First-principles data

Task: estimate the DFT-PBEsol result for ZnGa4P4S (space group No. 160) ((11-20) in-plane biaxial strain of +1.5%).
Answer: strain energy per atom 4.882 meV per atom and mean in-plane normal stress in the tension-positive convention 2.568 GPa

Q: What does WC give for MnBeGeSiAs4 (space group I-4)?
A: The electronic density of states near the Fermi level (within about 0.2 eV) is 0.104 states/eV per atom, the near-E_F spin polarization is 7.06 % and the largest single-site spin moment (m_max) is 3.884 Bohr magnetons.

Q: What does N12-SX give for Ag2ZnSnS4 (space group I-42m)?
A: The calculated min. direct gap is 1.419 eV.

Task: estimate the DFT-PBEsol result for Zr2CuAs4 (space group No. 115).
Answer: formation energy -0.75 eV per atom

Q: What does DFT-r2SCAN give for Au5Pb (space group No. 155)?
A: The incompressibility is 112 GPa.

Q: What does DFT-HSE06 give for Sc2ZnO4 (space group R3m)?
A: The formation energy is -3.04 eV per atom.

Q: What does DFT-HSE06 give for Fe2Rh6AlGa3 (space group No. 107)?
A: The mean atomic volume is 13.4 Å³/atom.

Task: estimate the DFT-r2SCAN result for CsRbPb2F6 (space group No. 6) (remark: without LO-TO splitting).
Answer: ω_max(Γ) 444 1/cm

Q: What does DFT-PBEsol give for Ti2NbSn (space group Fm-3m)?
A: The formation energy is -0.31 eV per atom.

Task: estimate the DFT-PBEsol result for InAl3As3P (space group No. 156) (remark: without LO-TO splitting).
Answer: ω_max(Γ) 419 1/cm

Task: estimate the r2SCAN+SOC result for L12 TaRh3.
Answer: mean atomic volume 14.4 Å³/atom
Experiment gives it a volume of 14.38 Å³/atom (diffraction).

Task: estimate the DFT-PBEsol result for zinc blende magnesium selenide.
Answer: mean atomic volume 26.1 Å³/atom